Simulation summary

1. orthorhombic iridium monosilicide: GGA-PBEsol computed VBM–CBM gap 0.00 eV
2. InLiNa$_2$Br$_2$Cl$_4$ (space group P1, triclinic), +0.8% strain applied along the [100] axis: HSE computed VBM–CBM gap 4.63 eV
3. Ti$_3$HfP$_4$ (space group Pm$\bar{3}$m, cubic): HSE computed VBM–CBM gap 0.00 eV
4. TiMn$_2$CdO$_6$ (space group R3, rhombohedral): evGW@r2SCAN computed VBM–CBM gap 3.10 eV
5. SnBi4S7 (space group P-3m1), -1.2% uniaxial strain along [11-20]: DFT-LDA computed VBM–CBM gap 0.49 eV
6. RhK$_2$O$_2$F (space group P$\bar{3}$m1, trigonal): r²SCAN computed VBM–CBM gap 1.72 eV
7. CsHSe (space group P2$_1$/m, monoclinic): HISS+SOC computed VBM–CBM gap 3.94 eV
8. L12 InPt$_3$, +2.25% strain applied along the [111] axis: HSE computed VBM–CBM gap 0.00 eV [experimental value: unstrained InPt3 (Cu3Au type, Pm-3m): band gap 0 eV (a metal, no gap)]
9. AlGa$_2$N$_3$ (space group P3m1, trigonal), +3% [0001] uniaxial strain, lateral dimensions fixed: HSE computed VBM–CBM gap 3.30 eV [experimental value: AlGa2N3 (alloy, P63mc): band gap 4.09 eV (film, photoluminescence peak)]
10. SnZn$_2$SeS$_3$ (space group Cm, monoclinic): GW (G0W0@HSE06) computed VBM–CBM gap 3.16 eV
11. cadmium germanium nitride (space group R$\bar{3}$m, rhombohedral): TASK computed VBM–CBM gap 0.36 eV
12. NbO (space group Pm-3m), +1% biaxial strain in the (110) plane: PBEsol+DMFT computed VBM–CBM gap 0.00 eV [experimental value: unstrained NbO (Pm-3m): band gap 0 eV (a metal, no gap)]
13. Pt$_2$P$_3$N (space group P2$_1$, monoclinic), -3% strain applied along the [010] axis: HSE computed VBM–CBM gap 0.72 eV
14. silica (space group C2, monoclinic), -1.5% strain applied along the [100] axis: r²SCAN computed VBM–CBM gap 6.55 eV [experimental value: unstrained SiO2 (phase not stated): band gap 8.95 eV]
15. TiLa$_2$CaO$_6$ (space group C2/m, monoclinic): B3PW91 computed VBM–CBM gap 5.06 eV
16. AuKSe$_2$O$_8$ (space group P$\bar{1}$, triclinic), lattice fixed to that of RbAuSe$_2$O$_8$: HSE computed VBM–CBM gap 3.59 eV
17. Zn$_7$MgO$_8$ (space group P3m1, trigonal), (0001) plane strained biaxially by -1.5%: r²SCAN computed VBM–CBM gap 1.53 eV
18. B$_2$NP (space group P3m1, trigonal), (10$\bar{1}$0) plane strained biaxially by +2%: HSEsol computed VBM–CBM gap 0.80 eV
19. InYS$_2$ (space group R$\bar{3}$m, rhombohedral), lattice fixed to that of YInSe$_2$: HSE computed VBM–CBM gap 1.69 eV
20. InCaGeH (space group P3m1, trigonal): HSE computed VBM–CBM gap 0.91 eV
21. Cl$_3$F (space group Cmc2$_1$, orthorhombic), at 2 GPa: r2SCAN+D3(BJ) computed VBM–CBM gap 2.40 eV
22. Zn$_2$MgSrH$_8$ (space group Cmmm, orthorhombic): HSE computed VBM–CBM gap 1.53 eV
23. ZrRb$_2$I$_6$ (space group Fm$\bar{3}$m, cubic): GGA-PBEsol computed VBM–CBM gap 1.59 eV
24. Al$_2$InNAs$_2$ (space group Cm, monoclinic), at 8 GPa: r²SCAN computed VBM–CBM gap 0.00 eV
25. V$_2$TiZrO$_8$ (space group P1, triclinic): HSE computed VBM–CBM gap 2.24 eV
26. Zn$_3$Hg$_2$S$_5$ (space group R3m, rhombohedral), -1% strain applied along the [11$\bar{2}$0] axis: HSE computed VBM–CBM gap 1.55 eV
27. SnCdSiO$_5$ (space group C2/c, monoclinic), at 16 GPa: HSE computed VBM–CBM gap 4.81 eV
28. ZnCdSe$_2$ (space group I$\bar{4}$2d, tetragonal): M06 computed VBM–CBM gap 2.38 eV [experimental value: ZnCdSe2 (alloy, F-43m): band gap 2.1 eV (experimental value quoted from Adachi's 2009 compilation)]
29. potassium aluminate (space group C2, monoclinic): vdW-DF3-opt1 computed VBM–CBM gap 3.47 eV
30. D019 WCo3 (space group P63/mmc), +3% biaxial strain in the (10-10) plane: HSE (remark: doubtful: the cell isn't fully relaxed) computed VBM–CBM gap 0.00 eV
31. AlInPSb (space group Pmm2, orthorhombic), at 2 GPa: DFT-LDA computed VBM–CBM gap 0.24 eV
32. CdBe$_2$SSe$_2$ (space group Cmc2$_1$, orthorhombic): GW (G0W0@r2SCAN) computed VBM–CBM gap 4.01 eV